Relaxed structures from a DFT study of Cr on Al's site in MgAl2O4 (Fd-3m)

They can include metastable forms and reference structures, such as a clean host or a free molecule. Learned potentials proposed many of the starting structures, and made any amorphous part.

A periodic cell (Al23CrMg12O48, net moment 3 μB), relaxed in DD-RSH-CAM with forces of up to 0.19 eV/Å left:
84
Lattice="-8.0847 -4.0424 4.0424 -4.0424 4.0424 8.0847 -4.0424 8.0847 -4.0424" pbc="T T T"
Al -4.018 6.085 -1.999
Al -6.053 8.086 -2.02
O -5.934 6.176 -1.91
O -9.97 3.936 -0.117
O -4.15 6.188 -0.099
O -5.944 7.969 -0.113
Al -2.012 2.021 0.002
Al -8.067 4.043 -0.007
Al -6.053 6.064 0
O -3.919 1.907 0.115
O -6.162 4.159 0.114
O -7.957 5.94 0.099
Mg -7.066 1.011 1.012
Mg -11.116 5.041 1
Mg -7.063 9.097 1.004
O -3.918 0.113 1.908
O -10.195 1.923 1.922
O -2.127 1.908 1.91
O -7.957 4.148 1.896
O -6.172 5.952 1.911
Al -10.077 0.016 2.04
Al -4.032 2.022 2.021
Al -6.053 4.042 2.021
Al -8.087 6.044 1.999
O -8.18 -0.115 2.145
O -5.937 2.136 2.133
O -12.234 3.938 2.146
O -4.145 3.931 2.135
O -9.995 6.162 2.121
O -8.212 7.947 2.081
Mg -5.044 -1.01 3.034
Mg -9.075 3.045 3.042
Mg -5.035 7.073 3.032
O -8.193 -1.911 3.924
O -9.972 -0.115 3.937
O -4.145 2.137 3.928
O -5.938 3.93 3.93
O -8.212 6.123 3.904
O -10.036 7.948 3.905
Al -8.074 0.001 4.043
Al -6.052 2.022 4.041
Al -12.124 4.043 4.05
Al -4.031 4.043 4.041
Al -10.116 6.045 4.029
Cr -8.075 8.085 4.043
O -6.176 0.116 4.148
O -7.956 1.912 4.161
O -10.22 4.15 4.16
O -12.016 5.94 4.161
O -6.114 8.223 4.18
O -7.937 10.047 4.181
Mg -11.105 1.011 5.052
Mg -7.062 5.047 5.055
Mg -11.114 9.098 5.054
O -7.969 0.116 5.941
O -3.919 4.156 5.948
O -10.207 5.952 5.944
Al -6.072 -0.015 6.045
O -6.165 1.901 5.952
O -12.003 4.16 5.955
O -7.937 8.224 6.004
Al -8.076 2.022 6.065
Al -10.096 4.043 6.064
Al -12.117 6.064 6.064
Al -14.138 8.085 6.064
O -9.984 2.136 6.18
O -8.187 3.93 6.179
O -14.027 6.176 6.183
O -5.941 6.185 6.176
O -12.23 7.969 6.172
Mg -9.083 -1.01 7.073
Mg -5.044 3.038 7.073
Mg -9.085 7.073 7.081
O -8.189 2.137 7.971
O -9.982 3.931 7.971
O -12.217 6.188 7.968
Al -10.096 2.022 8.085
Al -8.076 4.043 8.086
Al -14.117 6.083 8.098
O -10.209 0.113 8.199
O -12.002 1.906 8.198
O -6.169 4.156 8.198
O -10.208 1.907 9.99
Al -12.115 2.021 10.105

A periodic cell (Al23CrMg12O48, charge -1, net moment 4 μB), relaxed in DD-RSH-CAM with forces of up to 0.12 eV/Å left:
84
Lattice="-8.0847 -4.0424 4.0424 -4.0424 4.0424 8.0847 -4.0424 8.0847 -4.0424" pbc="T T T"
Al -4.006 6.118 -2.003
Al -6.066 8.088 -2.011
O -5.943 6.19 -1.916
O -9.929 3.977 -0.141
O -4.177 6.203 -0.084
O -5.975 7.966 -0.099
Al -2.025 2.031 -0.007
Al -8.051 4.043 -0.03
Al -6.063 6.062 0.001
O -3.93 1.909 0.113
O -6.146 4.158 0.097
O -7.949 5.926 0.082
Mg -7.084 1.021 1.006
Mg -11.151 4.984 0.975
Mg -7.087 9.084 1.026
O -7.943 4.108 1.847
O -3.932 0.115 1.908
O -2.142 1.913 1.907
O -6.178 5.939 1.918
Al -10.087 0.052 2.038
O -10.161 1.96 1.963
Al -4.04 2.021 2.021
Al -6.059 4.041 2.009
Al -8.116 6.008 2.001
O -8.246 7.888 2.006
Al -10.12 8.031 2.005
O -5.937 2.131 2.134
O -4.15 3.928 2.133
O -10.045 6.124 2.079
O -8.177 -0.111 2.153
O -12.267 3.976 2.197
Mg -5.048 -1.02 3.044
Mg -5.067 7.084 3.049
Mg -9.056 3.099 3.069
O -8.289 5.865 3.836
O -8.208 -1.924 3.918
O -9.972 -0.111 3.948
O -4.15 2.133 3.929
O -5.935 3.915 3.928
O -10.12 7.887 3.879
Al -8.084 -0.001 4.041
Al -6.054 2.012 4.048
Al -4.038 4.042 4.038
Al -10.124 6.008 4.009
Cr -8.083 8.085 4.042
O -6.195 0.112 4.138
Al -12.155 4.044 4.074
O -7.956 1.921 4.169
O -10.278 4.108 4.183
O -12.043 5.926 4.177
O -6.046 8.282 4.207
O -7.877 10.305 4.246
Mg -11.119 1.022 5.04
Mg -7.078 5.028 5.046
Mg -11.097 9.085 5.037
O -7.987 0.112 5.93
O -3.926 4.171 5.936
O -10.208 5.938 5.946
O -6.162 1.893 5.963
O -12.027 4.159 5.979
Al -8.076 2.013 6.07
Al -10.116 4.04 6.067
Al -12.125 6.063 6.063
O -12.223 7.968 6.149
Al -14.134 8.087 6.06
O -7.919 8.281 6.078
O -9.991 2.131 6.186
O -8.196 3.915 6.19
O -14.042 6.189 6.181
O -5.962 6.19 6.163
Mg -9.081 -1.019 7.078
Mg -5.045 3.057 7.078
Mg -9.076 7.084 7.057
O -12.208 6.203 7.949
O -8.195 2.134 7.975
O -9.991 3.928 7.976
Al -10.103 2.022 8.084
Al -8.085 4.042 8.088
Al -14.127 6.119 8.118
O -10.217 0.116 8.194
O -12.011 1.908 8.196
O -6.188 4.17 8.197
O -10.219 1.911 9.981
Al -12.133 2.031 10.101

A periodic cell (Al23CrMg12O48, charge -2, net moment 5 μB), relaxed in DD-RSH-CAM with forces of up to 0.14 eV/Å left:
84
Lattice="-8.0847 -4.0424 4.0424 -4.0424 4.0424 8.0847 -4.0424 8.0847 -4.0424" pbc="T T T"
Al -3.983 6.111 -1.978
Al -6.066 8.08 -2.003
O -5.939 6.183 -1.915
O -9.908 3.976 -0.153
O -5.996 7.965 -0.1
Al -2.017 2.022 -0.003
Al -8.033 4.042 -0.049
O -7.938 5.896 0.045
Al -6.063 6.063 0.001
O -4.188 6.233 -0.047
O -3.928 1.901 0.117
O -6.126 4.16 0.098
Mg -7.108 1.016 1.009
Mg -11.165 4.931 0.961
Mg -7.107 9.074 1.037
O -7.93 4.108 1.825
O -8.322 7.836 1.823
O -3.937 0.112 1.912
O -2.142 1.909 1.915
O -6.183 5.945 1.916
O -10.129 2.006 1.993
Al -4.04 2.022 2.021
Al -6.058 4.048 2.002
Al -8.139 6.016 1.976
O -10.077 6.078 2.05
Al -10.136 8.009 1.988
Al -10.071 0.075 2.055
O -5.939 2.134 2.126
O -4.144 3.931 2.129
O -8.155 -0.126 2.183
O -12.279 3.976 2.218
Mg -5.05 -1.014 3.071
Mg -9.042 3.152 3.082
Mg -5.077 7.095 3.068
O -8.326 5.822 3.797
O -10.293 7.839 3.805
O -8.206 -1.953 3.919
O -4.151 2.14 3.926
O -5.936 3.93 3.924
O -9.937 -0.127 3.974
Al -8.084 -0.001 4.041
Al -6.062 2.021 4.043
Al -4.037 4.042 4.039
Al -10.147 6.016 3.986
Cr -8.083 8.085 4.042
O -6.23 0.129 4.112
Al -12.173 4.045 4.092
O -7.958 1.951 4.168
O -10.298 4.108 4.194
O -12.077 5.901 4.186
O -5.872 8.33 4.28
O -7.84 10.348 4.286
Mg -11.118 1.016 5.012
Mg -7.092 5.06 5.031
Mg -11.088 9.074 5.019
O -8.01 0.128 5.899
O -3.925 4.156 5.939
O -10.207 5.946 5.943
O -6.173 1.902 5.951
O -12.027 4.163 5.999
Al -8.082 2.021 6.063
Al -10.121 4.048 6.066
Al -12.125 6.063 6.062
O -12.224 7.963 6.129
Al -14.129 8.079 6.06
O -10 2.134 6.185
O -8.198 3.93 6.187
O -14.042 6.182 6.184
O -5.952 6.182 6.175
O -7.843 8.333 6.261
Mg -9.056 7.094 7.048
Mg -9.059 -1.014 7.074
Mg -5.032 3.025 7.094
O -12.174 6.228 7.939
O -8.197 2.14 7.973
O -9.996 3.931 7.98
Al -10.103 2.022 8.084
Al -8.087 4.042 8.087
Al -14.104 6.111 8.142
O -10.213 0.113 8.189
O -12.008 1.901 8.198
O -6.187 4.156 8.202
O -10.209 1.908 9.982
Al -12.127 2.023 10.108

A periodic cell (Al23CrMg12O48, charge -3), relaxed in DD-RSH-CAM with forces of up to 0.12 eV/Å left:
84
Lattice="-8.0847 -4.0424 4.0424 -4.0424 4.0424 8.0847 -4.0424 8.0847 -4.0424" pbc="T T T"
Al -3.96 6.129 -1.999
Al -6.072 8.074 -2.003
O -5.948 6.191 -1.921
O -3.776 4.362 -1.831
O -9.932 3.97 -0.167
Al -8.016 4.031 -0.08
O -4.195 6.236 -0.063
O -6.009 7.969 -0.109
Al -1.971 2.022 0.027
O -6.108 4.133 0.024
O -7.948 5.903 0.033
Al -6.05 6.035 -0.034
O -3.905 1.91 0.117
Mg -7.122 1.031 0.996
Mg -11.136 4.951 0.982
Mg -7.102 9.072 1.064
O -7.909 4.084 1.77
O -6.171 5.902 1.838
O -3.937 0.125 1.907
O -2.134 1.91 1.921
Al -8.123 6.005 1.948
Al -10.078 0.012 2.038
Al -4.038 2.03 2.013
O -10.13 2.095 1.992
Al -6.044 4.036 1.966
O -10.11 6.148 2.012
O -8.25 7.84 1.969
Al -10.085 8.033 2.032
O -5.93 2.134 2.122
O -4.132 3.932 2.12
O -8.127 -0.114 2.204
O -12.284 3.968 2.185
Mg -5.052 -1 3.053
Mg -9.017 3.218 3.102
Mg -5.226 7.054 3.135
O -8.445 5.693 3.676
O -4.144 2.146 3.932
O -5.936 3.944 3.916
O -10.14 7.842 3.869
O -8.138 -1.918 3.979
O -9.914 -0.112 3.99
Al -4.049 4.062 4.041
Al -10.173 6.005 3.989
Al -8.052 0.016 4.065
O -6.177 0.156 4.142
Al -6.054 2.053 4.056
Al -12.198 4.029 4.102
O -7.943 1.965 4.175
O -10.349 4.083 4.208
O -12.084 5.905 4.169
Cr -7.924 7.779 4.176
O -7.875 10.166 4.242
Mg -11.12 1.032 4.998
Mg -7.101 5.3 5.005
Mg -11.054 9.072 5.012
O -7.975 0.157 5.941
O -10.273 5.906 5.944
O -6.145 1.911 5.971
O -12.094 4.133 6.01
O -3.89 4.147 5.951
Al -14.12 8.077 6.044
Al -8.061 2.055 6.062
Al -10.151 4.038 6.072
Al -12.149 6.036 6.067
O -12.227 7.969 6.107
O -9.994 2.136 6.187
O -8.2 3.947 6.179
O -14.037 6.195 6.169
O -5.824 6.122 6.296
Mg -8.988 7.055 6.905
Mg -9.065 -1.001 7.064
Mg -5.014 3.025 7.104
O -12.178 6.241 7.922
O -8.186 2.147 7.972
O -9.997 3.933 7.984
Al -10.106 2.032 8.079
Al -8.076 4.062 8.066
O -10.21 0.125 8.178
O -12.001 1.912 8.211
O -6.167 4.147 8.229
Al -14.116 6.134 8.158
O -13.941 4.374 8.344
O -10.195 1.912 9.984
Al -12.091 2.022 10.145

A periodic cell (Al23CrMg12O48, charge -3, net moment 4 μB), relaxed in DD-RSH-CAM:
84
Lattice="-8.0847 -4.0424 4.0424 -4.0424 4.0424 8.0847 -4.0424 8.0847 -4.0424" pbc="T T T"
Al -3.967 6.122 -1.992
Al -6.068 8.075 -2.006
O -5.941 6.18 -1.93
O -3.772 4.318 -1.828
O -9.911 3.985 -0.165
Al -8.017 4.039 -0.083
O -4.201 6.222 -0.064
O -6.015 7.96 -0.112
Al -1.984 2.032 0.021
O -6.113 4.138 0.035
O -7.948 5.895 0.018
Al -6.059 6.04 -0.033
O -3.909 1.913 0.123
Mg -7.127 1.028 0.991
Mg -11.162 4.925 0.966
Mg -7.1 9.068 1.055
O -7.907 4.08 1.77
O -6.173 5.901 1.821
O -3.932 0.119 1.905
O -2.132 1.913 1.917
Al -8.134 5.989 1.946
O -8.294 7.827 1.876
Al -4.033 2.024 2.018
O -10.128 2.089 2.033
Al -6.042 4.036 1.967
O -10.115 6.11 2.012
Al -10.106 8.021 2.016
Al -10.033 0.104 2.087
O -5.924 2.125 2.112
O -4.128 3.93 2.119
O -8.12 -0.108 2.215
O -12.29 3.977 2.212
Mg -5.051 -1.001 3.059
Mg -9.01 3.252 3.126
Mg -5.217 7.04 3.161
O -8.463 5.626 3.709
O -10.229 7.829 3.833
O -4.133 2.138 3.925
O -5.92 3.901 3.907
O -8.162 -1.928 3.961
O -9.912 -0.094 4.005
Al -6.05 2.033 4.045
Al -4.034 4.056 4.033
Al -10.202 5.991 3.969
Al -8.055 0.014 4.069
O -6.197 0.148 4.129
Al -12.209 4.02 4.112
Cr -7.874 7.735 4.135
O -7.94 1.97 4.174
O -10.37 4.075 4.222
O -12.101 5.894 4.181
O -7.85 10.314 4.271
Mg -11.116 1.046 5.016
Mg -7.03 5.199 4.958
Mg -11.07 9.073 5.004
O -7.987 0.151 5.925
O -3.904 4.158 5.941
O -10.24 5.929 5.935
O -6.148 1.906 5.966
O -12.082 4.144 6.026
Al -14.123 8.082 6.046
Al -8.06 2.054 6.058
Al -10.144 4.047 6.074
Al -12.147 6.044 6.069
O -12.228 7.969 6.102
O -9.983 2.145 6.191
O -8.184 3.954 6.176
O -14.046 6.197 6.18
O -5.879 6.172 6.28
Mg -9.023 7.069 6.994
Mg -9.058 -1.004 7.067
Mg -5.024 3.037 7.095
O -12.16 6.254 7.917
O -8.184 2.156 7.969
O -9.986 3.943 7.981
Al -10.095 2.033 8.084
Al -8.073 4.064 8.068
O -10.201 0.119 8.182
O -11.969 1.907 8.21
O -6.172 4.157 8.22
Al -14.11 6.156 8.165
O -13.883 4.409 8.383
O -10.195 1.913 9.988
Al -12.11 2.029 10.132

A periodic cell (Al23CrMg12O48, charge +3), relaxed in DD-RSH-CAM with forces of up to 0.14 eV/Å left:
84
Lattice="-8.0847 -4.0424 4.0424 -4.0424 4.0424 8.0847 -4.0424 8.0847 -4.0424" pbc="T T T"
Al -4.034 6.073 -1.94
O -5.904 6.174 -1.893
Al -5.963 8.105 -1.94
O -10 3.921 -0.1
O -4.139 6.18 -0.093
O -5.929 7.973 -0.102
Al -2.038 2.089 0.028
Al -8.074 4.04 -0.01
Al -6.048 6.053 0.007
O -3.928 1.907 0.11
O -6.181 4.165 0.122
O -7.967 5.964 0.09
Mg -7.072 1.002 1.02
Mg -11.091 5.081 1.023
Mg -7.041 9.13 0.993
O -3.826 0.066 1.809
O -10.255 1.893 1.865
O -2.132 1.911 1.91
O -7.975 4.176 1.918
Al -8.069 6.046 1.93
O -6.2 5.966 1.911
Al -4.022 2.102 2
Al -6.063 4.039 2.025
O -8.21 -0.121 2.135
Al -10.072 -0.012 2.055
O -5.918 2.112 2.119
O -12.207 3.922 2.13
O -4.159 3.95 2.135
O -9.931 6.199 2.186
O -8.179 7.991 2.172
Mg -5.079 -1.059 3.02
Mg -9.097 3.018 3.024
Mg -5.02 7.051 3.006
O -8.22 -1.919 3.942
O -10.003 -0.093 3.927
O -4.148 2.111 3.898
O -5.949 3.914 3.919
O -9.954 7.993 3.946
Al -8.079 -0.002 4.039
Al -6.057 2.011 4.017
Al -4.047 4.042 4.046
O -8.115 6.332 4.012
Cr -8.075 8.066 4.048
O -6.155 0.09 4.15
O -7.965 1.889 4.14
Al -12.11 4.041 4.07
O -10.204 4.182 4.142
O -12.034 5.957 4.148
Al -10.199 6.057 4.05
O -8.035 9.857 4.104
O -6.21 8.181 4.151
Mg -11.11 1.019 5.073
Mg -7.015 5.016 5.079
Mg -11.143 9.143 5.08
O -7.957 0.099 5.947
O -6.179 1.891 5.937
O -12.008 4.169 5.945
O -10.219 5.963 5.92
O -7.973 8.185 5.924
Al -6.088 0.015 6.032
Al -8.1 2.007 6.044
Al -10.119 4.036 6.043
O -3.949 4.141 5.97
O -8.202 3.937 6.146
Al -12.129 6.075 6.067
O -9.995 2.143 6.17
O -14.038 6.173 6.209
O -5.961 6.17 6.209
O -12.242 7.973 6.182
Mg -5.079 3.002 7.034
Mg -9.112 -0.985 7.076
Mg -9.13 7.057 7.095
O -8.214 2.138 7.947
O -10.009 3.937 7.956
Al -8.175 4.05 7.983
O -12.224 6.176 7.981
Al -10.123 2.006 8.076
Al -14.069 6.092 8.083
O -10.237 0.108 8.21
O -12.028 1.901 8.209
O -6.259 4.113 8.29
O -10.232 1.9 9.989
Al -10.114 0.003 10.108
Al -12.132 2.007 10.113

A periodic cell (Al23CrMg12O48, charge -3, net moment 4 μB), relaxed in DD-RSH-CAM with forces of up to 0.10 eV/Å left:
84
Lattice="-8.0847 -4.0424 4.0424 -4.0424 4.0424 8.0847 -4.0424 8.0847 -4.0424" pbc="T T T"
Al -3.973 6.121 -1.971
Al -6.07 8.082 -1.996
O -5.935 6.193 -1.905
O -9.892 3.983 -0.16
Al -8.02 4.044 -0.064
O -6.007 7.967 -0.088
Al -2.011 2.022 -0.003
O -7.936 5.895 0.043
Al -6.062 6.063 0
O -4.188 6.234 -0.044
O -3.923 1.906 0.118
O -6.115 4.159 0.087
Mg -7.115 1.017 1.005
Mg -11.173 4.905 0.952
Mg -7.116 9.077 1.064
O -7.922 4.103 1.811
O -8.332 7.824 1.84
O -3.94 0.114 1.912
O -2.141 1.91 1.915
O -6.187 5.935 1.905
O -10.116 2.024 2.013
Al -4.04 2.021 2.021
Al -6.053 4.046 1.995
Al -8.15 6.005 1.969
O -10.091 6.061 2.029
Al -10.143 8 1.982
Al -10.065 0.085 2.061
O -5.939 2.133 2.126
O -4.141 3.928 2.129
O -8.146 -0.124 2.194
O -12.286 3.981 2.232
Mg -5.048 -1.018 3.067
Mg -9.034 3.179 3.091
Mg -5.105 7.089 3.078
O -8.346 5.797 3.782
O -10.307 7.818 3.789
O -8.2 -1.953 3.927
O -4.156 2.136 3.925
O -5.937 3.928 3.919
O -9.937 -0.123 3.973
Al -8.083 0 4.042
Al -6.068 2.021 4.044
Al -4.038 4.041 4.04
Al -10.158 6.004 3.976
Cr -8.083 8.084 4.043
O -6.229 0.123 4.112
Al -12.187 4.041 4.106
O -7.964 1.952 4.158
O -10.315 4.102 4.202
O -12.087 5.889 4.192
O -7.82 10.372 4.301
Mg -11.118 1.019 5.017
Mg -7.092 5.08 5.031
Mg -11.059 9.081 5.008
O -8.019 0.125 5.89
O -6.184 1.897 5.943
O -3.916 4.156 5.94
O -10.222 5.936 5.936
O -12.035 4.156 6.012
Al -8.081 2.022 6.056
Al -10.13 4.046 6.072
Al -12.125 6.063 6.063
O -12.215 7.971 6.115
Al -14.119 8.081 6.055
O -9.997 2.133 6.185
O -8.207 3.93 6.186
O -14.028 6.19 6.191
O -5.939 6.187 6.183
O -7.833 8.345 6.245
Mg -9.049 7.092 7.02
Mg -9.051 -1.016 7.079
Mg -5.031 3.005 7.095
O -12.164 6.239 7.935
O -8.202 2.139 7.969
O -9.997 3.93 7.984
Al -10.103 2.022 8.084
Al -8.085 4.043 8.086
O -10.211 0.114 8.186
O -12.004 1.903 8.201
O -6.186 4.157 8.208
Al -14.093 6.123 8.151
O -13.943 4.309 8.338
O -10.211 1.909 9.984
Al -12.128 2.022 10.114
